Relaxed structures from a DFT study of interstitial As in MgF2 (P42/mnm)

They can include metastable forms and reference structures, such as a clean host or a free molecule. Learned potentials proposed many of the starting structures, and made any amorphous part.

A periodic cell (AsF52Mg26, charge +3), relaxed in r2SCAN with forces of up to 0.36 eV/Å left:
79
Lattice="9.2388 0 -3.0447 0 4.6194 -9.1341 4.6194 9.2388 0" pbc="T T T"
F 8.574 5.699 -10.653
Mg 6.865 7.025 -10.688
F 10.037 8.238 -10.678
F 8.268 10.097 -10.682
Mg 11.458 11.467 -10.687
F 10.208 12.968 -10.721
Mg 4.647 4.43 -9.223
F 7.87 7.824 -9.182
Mg 4.57 9.435 -9.211
F 7.888 12.344 -9.179
F 12.444 12.345 -9.204
Mg 9.178 4.427 -9.085
Mg 9.137 9.343 -9.085
F 10.556 10.646 -9.148
F 5.942 10.76 -9.138
F 5.834 6.172 -8.986
F 3.288 7.68 -9.029
F 10.395 6.053 -8.882
F 1.012 3.916 -7.655
F 3.637 5.266 -7.653
F 10.163 8.371 -7.662
F 5.59 3.725 -7.648
F 8.237 5.371 -7.641
As 1.57 6.594 -7.642
Mg 4.484 6.929 -7.646
Mg 7.212 6.956 -7.613
F 5.574 8.455 -7.643
F 3.603 10.057 -7.63
F 8.221 10.095 -7.569
F 12.844 10.081 -7.61
Mg 11.529 11.515 -7.605
Mg 6.934 11.578 -7.634
F 5.803 6.173 -6.324
F 3.28 7.676 -6.258
F 7.871 3.146 -6.096
F 3.24 3.152 -6.102
Mg 4.67 4.423 -6.051
Mg 9.247 4.563 -6.101
F 10.567 6.043 -6.122
F 7.874 7.821 -6.067
Mg 9.252 9.255 -6.074
Mg 4.591 9.411 -6.065
F 10.554 10.703 -6.099
F 5.916 10.779 -6.143
F 3.698 5.51 -4.67
F 8.191 5.51 -4.693
F 5.486 8.366 -4.656
Mg 2.314 2.283 -4.591
Mg 6.922 2.27 -4.576
F 0.932 3.683 -4.563
Mg 11.462 6.912 -4.584
Mg 6.883 6.987 -4.575
F 10.166 8.364 -4.569
F 12.831 10.043 -4.595
F 8.289 10.121 -4.573
F 5.597 3.732 -4.531
F 10.188 3.761 -4.545
Mg 2.351 6.963 -4.497
Mg 9.084 4.707 -3.167
Mg 13.729 9.099 -3.153
F 1.374 1.408 -3.081
F 3.262 3.209 -3.104
F 7.847 3.202 -3.063
Mg 4.593 4.653 -3.084
F 10.538 5.993 -3.061
F 5.968 6.057 -3.087
F 7.848 7.819 -3.062
Mg 4.606 9.238 -3.062
Mg 9.217 9.25 -3.071
F 6.018 1.407 -2.99
F 12.449 7.709 -3.022
F 3.247 7.798 -3.021
Mg 2.349 2.346 -1.641
F 3.594 5.494 -1.581
Mg 6.904 6.932 -1.57
F 5.534 8.336 -1.558
F 3.693 0.884 -1.478
F 5.483 3.782 -1.486
F 1.142 1.451 -0.294
